crystal & symmetry & measured & theory & remark & result \\
\hline
xenotime thulium phosphate & - & - & r²SCAN & 4f moments left out & net spin moment 0.00 μB/atom \\
Cl4 O4 Pb1 U2 & No. 12 & - & r2SCAN+rVV10 & - & theoretical band gap E_g 1.09 eV \\
YInF6 & P-1 & - & r²SCAN & - & theoretical band gap E_g 5.55 eV \\
Cl4 O3 W2 & No. 58 & - & r2SCAN+rVV10 & - & density ρ 5.14 g/cc; signed distance to the hull of all other phases (positive above) 26 meV per atom; cohesive energy of the solid 5.06 eV/atom; Fermi-level density of states 0.21 per eV per atom \\
AgCdF5 & P-1 & - & HSE & - & theoretical lowest direct bandgap 2.78 eV \\
Bi2ZnTiO6 & P1 & - & r2SCAN+rVV10 & - & net spin moment 0.00 μB/atom \\
tetragonal sodium thiophosphate & No. 114 & volume = 21.44 Å³/atom (300 K, diffraction) & r2SCAN+rVV10 & - & volume per atom 20.8 Å³/atom \\
protactinium pentafluoride (PaF5) & No. 87 & - & r2SCAN+rVV10 & - & net spin moment 0.00 μB/atom \\
V4O7(OH) & Pm & - & r²SCAN & - & density ρ 4.59 g/cc; cohesive energy of the solid 5.83 eV/atom \\
Cl3 Eu1 K1 & No. 148 & - & r2SCAN+rVV10 & the magnetic order is undecided & site magnetic moment (max.) 6.86 μB; saturation magnetic polarisation J_s 0.50 T; magnetic energy difference ΔE = E_other − E_FM (lowest-energy other order) 0.0 meV per magnetic atom \\
F6 Na1 V2 & No. 125 & - & r²SCAN & - & net spin moment 0.56 μB/atom \\
Br3 Cu2 Rb1 & No. 63 & - & r2SCAN+rVV10 & - & volume per atom 27.1 Å³/atom \\
Au1 Li4 Na1 O4 & No. 12 & - & r²SCAN & - & density ρ 5.10 g/cc; signed distance to the hull of all other phases (positive above) 15 meV per atom; cohesive energy of the solid 3.79 eV/atom \\
Au3 Bi4 La3 & No. 220 & - & HSE & - & volume per atom 27.8 Å³/atom \\
CaO2 & P2/c & CaO2 (C11, I4/mmm): formation enthalpy = -652.7 kJ/mol (298.15 K) & r²SCAN & - & formation enthalpy -2.16 eV/atom \\
O3 Rb3 Se1 V1 & No. 161 & - & r2SCAN+rVV10 & - & bulk modulus B_0 27 GPa \\